DFT results

Formula & Symmetry & System & experiment & Theory & Remark & Result \\
\hline
Al$_{3}$Hf$_{2}$Ti$_{2}$ & P6/mmm & - & - & HSE06 & - & elastic constant C33 207.1 GPa; elastic constant C44 84.49 GPa; Poisson's ratio (Hill average) 0.177; longitudinal speed of sound in a polycrystal 5.917 km/s; transverse speed of sound in a polycrystal 3.708 km/s; elastic Debye temperature 464.9 K \\
Hg$_{3}$Se$_{2}$SnTe$_{2}$ & Fmm2 & - & - & HSE06 & - & energy of formation -0.2 eV/atom \\
CsSnH & P21/m & - & - & vdW-DF-C09 & - & shear modulus (Hill average) 6.28 GPa; Young's modulus (Hill average) 16.41 GPa; Poisson's ratio (Hill average) 0.306; longitudinal speed of sound in a polycrystal 2.256 km/s; transverse speed of sound in a polycrystal 1.192 km/s \\
Ge$_{3}$SiTiW & Cm & - & - & r2SCAN & - & density of states within about 0.2 eV of the Fermi level 0.310 states/eV per atom; Drude plasma energy (mean over directions) 4.868 eV; resistivity times mean free path, ρλ (mean over directions) 14.99 10⁻¹⁶ Ω m² \\
ordered Sn$_{0.2}$Ge$_{0.1}$Si$_{0.7}$ & Imm2 & - & - & PET-OMat-S (machine-learned potential) & - & elastic Debye temperature 397.8 K \\
SiTaZr & P4/nmm & - & - & r2SCAN-L & - & volume 18 Å³/atom \\
AsCaMgPSr & Cmc2$_{1}$ & - & - & r2SCAN+D3(BJ) & - & volume 25 Å³/atom \\
manganese monoboride (MnB) & Cmcm & - & saturation moment per atom = 0.77 μB (10 K, vibrating-sample magnetometry) & SCAN+rVV10 & - & net moment 1.0 μB/atom \\
Bi$_{2}$S$_{2}$Se & R$\bar{3}$m & - & - & LDA & doubtful: it includes the strain energy of another functional's geometry & energy of formation -0.4 eV/atom \\
ErPdCu4 & F-43m, cubic & - & - & PBEsol & - & net moment 0.4 μB/atom \\
Al$_{3}$InP$_{3}$Sb & P3m1 & - & - & r2SCAN50 & - & calculated smallest direct gap 3.165 eV \\
LaPtBiO6 & P312 & - & - & HISS & - & bulk modulus 152 GPa \\
tantalum pentoxide (Ta$_{2}$O$_{5}$) & Cmmm & (010) biaxial strain, ε = +2.4% & unstrained Ta2O5 (Amm2): band gap = 4.0 eV (powder, diffuse reflectance) & HSE06 & - & calculated smallest direct gap 3.858 eV \\
Mn2PtNi9 & P-3m1 & - & - & r2SCAN & without LO-TO splitting & top optical phonon 278 cm-1 \\
Cu$_{2}$In & Cmcm & - & - & r2SCAN & - & lattice constant a 8.805 Å; lattice constant b 4.741 Å; lattice constant c 4.304 Å; density 8.942 g/cm³; mean distance to the nearest neighbour 2.581 Å; shortest distance from In to its first shell of neighbours 2.697 Å \\
Au$_{2}$CaSe$_{2}$SnTe$_{2}$ & C2 & - & - & rev-vdW-DF2 & doubtful: it relaxed to a cell whose proportions differ from the given one's by over 8% & mean electron mass 0.33 m_e \\
Ca$_{2}$GeHg & Fm$\bar{3}$m & - & - & r2SCAN & - & lowest optical phonon at the zone centre (negative if imaginary) 67.46 cm⁻¹ \\
CuBS2 & I-42d & +1.5% uniaxial strain along [001] & unstrained CuBS2 (I-42d): a = 5.044, c = 8.947 Å (powder X-ray diffraction) & PBEsol & - & lattice constant a 4.922 Å; lattice constant c 9.147 Å; density 4.152 g/cm³; mean distance to the nearest neighbour 2.018 Å; shortest distance from B to its first shell of neighbours 1.943 Å; longest distance from B to its first shell of neighbours 1.943 Å \\
AsBiGaIn & P3m1 & with the lattice vectors of InGaPBi & - & HSE06 & - & calculated band gap 0.0 eV \\
ordered In$_{0.25}$Al$_{0.75}$Sb & Cm & - & - & HSE06 & - & calculated band gap 1.6 eV \\
HfPd$_{2}$TiW$_{2}$ & Imm2 & - & - & PET-OMat-S (machine-learned potential) & without LO-TO splitting & top optical phonon 282 cm-1 \\
PdV & Pmma & uniaxially strained by +0.75% along [100] & - & PBEsol+DMFT & - & largest lasting moment of a d shell in the paramagnet 0.829 μB; largest instantaneous moment of a d shell 2.133 μB; mass enhancement of the quasiparticles 1.763 \\
InMg$_{2}$N & P6$_{3}$/mmc & - & - & r2SCAN+D3(BJ) & - & volume 17 Å³/atom \\
Ag$_{2}$Cs$_{2}$S$_{4}$Th & C2/m & - & - & r2SCAN & without LO-TO splitting & top optical phonon 283 cm-1 \\
Br$_{2}$ClTl$_{3}$ & P$\bar{3}$m1 & - & - & r2SCAN & - & energy of formation -1.1 eV/atom \\
Li$_{2}$O$_{4}$Pd$_{3}$ & Immm & - & - & r2SCAN & - & hole mass (harmonic mean over directions) 0.654 m_e; highest zone-centre vibration of the computed cell 596.6 cm⁻¹ \\
ordered InAs$_{0.75}$Sb$_{0.25}$ & R3m & (0001) biaxial strain, ε = -0.5% & - & r2SCAN+SOC & - & energy relative to the unstrained cell 0.526 meV/atom; mean in-plane stress, positive in tension -0.564 GPa \\
Nowotny–Juza lithium zinc arsenide & - & - & - & LDA & - & volume 16 Å³/atom \\
tin sesquioxide (Sn$_{2}$O$_{3}$) & C2/m & (001) biaxial strain, ε = -2% & - & HSE06+D3(BJ) & - & lowest optical phonon at the zone centre (negative if imaginary) 78.71 cm⁻¹ \\
AgHg2AlS4 & I-42m & - & - & PBEsol & doubtful & hole mass (harmonic mean over directions) 1.085 m_e \\
Ge$_{2}$N$_{8}$Si$_{3}$Sn & R$\bar{3}$m & - & - & PET-OMat-S+D3(BJ) (machine-learned potential) & - & energy of formation -0.6 eV/atom \\
AuPd$_{2}$Zn & I4/mmm & - & - & PET-OMAD-S (machine-learned potential) & - & bulk modulus 168 GPa \\